{"compound": "ZnAl2S4", "space_group": "P-42m", "measured": "ZnAl2S4 (Fd-3m): band gap 3.5 eV (single crystal, 300 K, optical absorption edge)", "method": "LDA (VWN)", "calculated bandgap [eV]": 2.67}
{"compound": "P₂Te₅", "space_group": "No. 12", "system": "on the lattice of As2Te5", "method": "rVV10", "wavenumber of the lowest-lying optical phonon at the Brillouin zone centre (negative if imaginary) [1/cm]": 39.49}
{"compound": "AgGaSc₂", "space_group": "No. 225", "method": "WC", "remark": "doubtful: the average over energy may be far from the value at the Fermi level itself, and can even change the other way", "DOS near EF (about ±0.2 eV) [states/eV per atom]": 0.834}
{"compound": "GeO₆Sr₂Ti", "space_group": "No. 225", "method": "PET-OMat-S (machine-learned potential)", "B0 [GPa]": 168}
{"compound": "Ba₂HfS₂Se₂", "space_group": "No. 139", "method": "DFT-r2SCAN", "remark": "without LO-TO splitting", "highest phonon wavenumber at q = 0 (without LO–TO splitting) [1/cm]": 343}
{"compound": "LiSbTe2", "space_group": "P4mm", "method": "DFT-PBEsol", "remark": "without LO-TO splitting", "highest phonon wavenumber at q = 0 (without LO–TO splitting) [1/cm]": 189}
{"compound": "HfSSe", "space_group": "No. 12", "method": "rVV10", "enthalpy of formation [eV/atom]": -1.47}
{"compound": "CsNdO₂", "space_group": "No. 166", "method": "DFT-r2SCAN", "remark": "without LO-TO splitting", "highest phonon wavenumber at q = 0 (without LO–TO splitting) [1/cm]": 432}
{"compound": "Hf₃O₈Sn", "space_group": "No. 71", "method": "PET-OMat-S (machine-learned potential)", "orientation-averaged phonon thermal conductivity at 300 K [W/(m·K)]": 16.80, "orientation-averaged phonon thermal conductivity at 300 K for isotopically pure material [W/(m·K)]": 16.96}
{"compound": "AsMg₂P₇", "space_group": "No. 1", "method": "DFT-HSE06", "longest As bond length in the first coordination shell [Å]": 2.297}
{"compound": "K2BiOF5", "space_group": "I4mm", "method": "DFT-HSE06", "calculated Eg^dir [eV]": 3.968}
{"compound": "CaLaZr2O6", "space_group": "R32", "system": "on the lattice of CaLaTi2O6", "method": "MS-PBEl", "DOS near EF (about ±0.2 eV) [states/eV per atom]": 0.360}
{"compound": "CuGaRhTi", "space_group": "No. 216", "method": "DFT (LDA)", "atomic volume [Å³/atom]": 13.3}
{"compound": "Hf₄MgZn", "space_group": "No. 123", "method": "DFT-PBEsol", "atomic volume [Å³/atom]": 20.5}
{"compound": "Al₄As₅Ga", "space_group": "No. 119", "method": "DFT-PBEsol", "hole effective mass (harmonic mean over directions) [m0]": 0.203, "arithmetic mean of the Voigt and Reuss shear moduli [GPa]": 40.26, "isotropic Young's modulus in the Voigt–Reuss–Hill (VRH) scheme [GPa]": 101.7, "νH": 0.263, "theoretical Vickers hardness (Hv, empirical model) [GPa]": 6.079}
{"compound": "MgPbSSe", "space_group": "No. 1", "method": "DFT-r2SCAN", "hole effective mass (harmonic mean over directions) [m0]": 0.740}